First-principles data

Mg1 O6 V2 (C2/m), -1.6% biaxial strain in the (010) plane
functional: r²SCANh
theoretical smallest valence-to-conduction band gap at the same k-point: 4.025 eV

Hg1 Se4 Zn3 (R3m)
functional: r²SCAN
theoretical smallest valence-to-conduction band gap at the same k-point: 0.658 eV

Al1 N2 Sc1 (P-4m2)
functional: HSE
theoretical smallest valence-to-conduction band gap at the same k-point: 4.256 eV

As4 Ga5 P1 (I-4m2), +0.8% biaxial strain in the (001) plane
functional: DD-RSH-CAM
theoretical smallest valence-to-conduction band gap at the same k-point: 1.440 eV
expt.: GaP0.2As0.8 (alloy, F-43m): band gap = 1.67 eV (polycrystal, 1e+17 carriers per cm³, 300 K, direct, electroreflectance)

HP-Bi2O3 (P31c), -1.6% biaxial strain in the (10-10) plane
functional: r²SCANh+SOC
theoretical smallest valence-to-conduction band gap at the same k-point: 2.650 eV
energy relative to the unstrained structure: 2.587 meV/atom
average of the two in-plane principal stresses (tension taken as positive): -1.679 GPa
expt.: unstrained Bi2O3 (β, tetragonal, P-421c): band gap = 2.58 eV

Ca3 Cd1 O4 (Pmmm), -1% biaxial strain in the (001) plane
functional: HSE
theoretical smallest valence-to-conduction band gap at the same k-point: 4.283 eV

Ca1 F6 Ni1 (R-3), +4.5% uniaxial strain along [1-100], other dimensions held
functional: GGA-PBEsol
theoretical smallest valence-to-conduction band gap at the same k-point: 1.561 eV

CsNaCd2Sb2 (P-3m1)
functional: HSE
theoretical smallest valence-to-conduction band gap at the same k-point: 0.356 eV
Hill-averaged shear modulus GH: 15.08 GPa
Young's modulus E in the Hill approximation: 37.63 GPa
C11: 68.05 GPa
C12: 20.96 GPa
C13: 13.12 GPa

CdIn2SiN4 (I-42m), at 15 GPa
functional: mBEEF
theoretical smallest valence-to-conduction band gap at the same k-point: 1.613 eV

Al1 B1 N2 (Cm)
functional: mTASK
theoretical smallest valence-to-conduction band gap at the same k-point: 5.295 eV

S1 Se2 Y2 (Immm), -3% biaxial strain in the (100) plane
functional: WC
theoretical smallest valence-to-conduction band gap at the same k-point: 1.401 eV

Hf1 Mg1 O6 Sc1 Y1 (R3), -2.4% biaxial strain in the (0001) plane
functional: r²SCAN+rVV10
theoretical smallest valence-to-conduction band gap at the same k-point: 5.228 eV

In1 Li1 S2 (P-3m1)
functional: SCAN0
theoretical smallest valence-to-conduction band gap at the same k-point: 4.421 eV
expt.: In1 Li1 S2 (orthorhombic wurtzite-type (beta-NaFeO2 type), Pna21): band gap = 3.57 eV (single crystal, 300 K, optical absorption edge)

Cs2 I5 Li3 (C2/m), at 4 GPa
functional: N12-SX
theoretical smallest valence-to-conduction band gap at the same k-point: 4.897 eV

Cd1 Mg3 Te8 Zn4 (P3m1)
functional: SCAN+rVV10
theoretical smallest valence-to-conduction band gap at the same k-point: 1.294 eV

Ba1 I1 Te1 (Immm)
functional: HSE
theoretical smallest valence-to-conduction band gap at the same k-point: 1.927 eV

TiTeHI (R3m)
functional: PBE0
theoretical smallest valence-to-conduction band gap at the same k-point: 2.806 eV

Br6 K2 S1 (Fm-3m)
functional: rSCAN
theoretical smallest valence-to-conduction band gap at the same k-point: 1.980 eV

Cd1 O6 Si1 Te1 (P312)
functional: r²SCAN
theoretical smallest valence-to-conduction band gap at the same k-point: 3.652 eV

Ba1 Si1 Te3 (P-1)
functional: HSE
theoretical smallest valence-to-conduction band gap at the same k-point: 1.989 eV

Ge1 I1 K1 O6 (P312), -1.2% uniaxial strain along [1-100]
functional: HSE
theoretical smallest valence-to-conduction band gap at the same k-point: 4.946 eV
energy relative to the unstrained structure: 1.086 meV/atom
longitudinal stress in uniaxial tension (+) or compression (−): -1.932 GPa

γ-TeO2 (P2_12_12_1), -1.2% uniaxial strain along [100]
functional: HSE
theoretical smallest valence-to-conduction band gap at the same k-point: 4.464 eV
expt.: unstrained TeO2 (alpha-TeO2 (paratellurite), P41212): smallest direct gap = 3.79 eV (powder, diffuse reflectance spectroscopy)

Pb2Ge2STe3 (R3m)
functional: HSE
theoretical smallest valence-to-conduction band gap at the same k-point: 1.156 eV

Fr2Li3I2Br3 (C2/m)
functional: r²SCAN
theoretical smallest valence-to-conduction band gap at the same k-point: 4.603 eV